{"formula": "Pb3Zn3SSe5", "sg": "P3m1", "xc": "PBEsol", "average volume per atom [Å3/atom]": 28}
{"formula": "CaInAs", "sg": "P63/mmc", "xc": "PBEsol", "average volume per atom [Å3/atom]": 25}
{"formula": "CrP", "sg": "P6_3/mmc", "xc": "r2SCAN", "remark": "doubtful: a missing or small moment may come from starting with too little spin, or none", "average volume per atom [Å3/atom]": 12, "measured": "CrP (Pnma): volume 12.47 Å³/atom (diffraction)"}
{"formula": "C3GePb4", "sg": "Amm2", "xc": "PET-OMat-S (machine-learned potential)", "average volume per atom [Å3/atom]": 23}
{"formula": "AlCTaTi", "sg": "P6_3mc", "xc": "PBE", "average volume per atom [Å3/atom]": 14}
{"formula": "C4Si3Zr", "sg": "Pm", "case": "under 3 GPa pressure", "xc": "GFN1-xTB (tight binding)", "remark": "doubtful: it relaxed to a cell whose proportions differ from the given one's by over 8%", "average volume per atom [Å3/atom]": 14}
{"formula": "Bi2OSi2", "sg": "I4/mmm", "xc": "PBE", "average volume per atom [Å3/atom]": 31}
{"formula": "Mg2CuO3", "sg": "P-3m1", "xc": "MACE-MPA-0 (machine-learned potential)", "average volume per atom [Å3/atom]": 10}
{"formula": "CsCl-type HgLa", "sg": "Pm-3m", "xc": "r2SCAN", "average volume per atom [Å3/atom]": 30, "measured": "volume 28.25 Å³/atom (diffraction)"}
{"formula": "Ag2CoAl", "sg": "P4/mmm", "case": "at 6 GPa", "xc": "PET-OMAD-S (machine-learned potential)", "average volume per atom [Å3/atom]": 14}
{"formula": "PtNi3", "sg": "P2/m", "xc": "MACE-MPA-0 (machine-learned potential)", "average volume per atom [Å3/atom]": 13}
{"formula": "LiCuS", "sg": "P4/nmm", "xc": "r2SCAN", "average volume per atom [Å3/atom]": 14}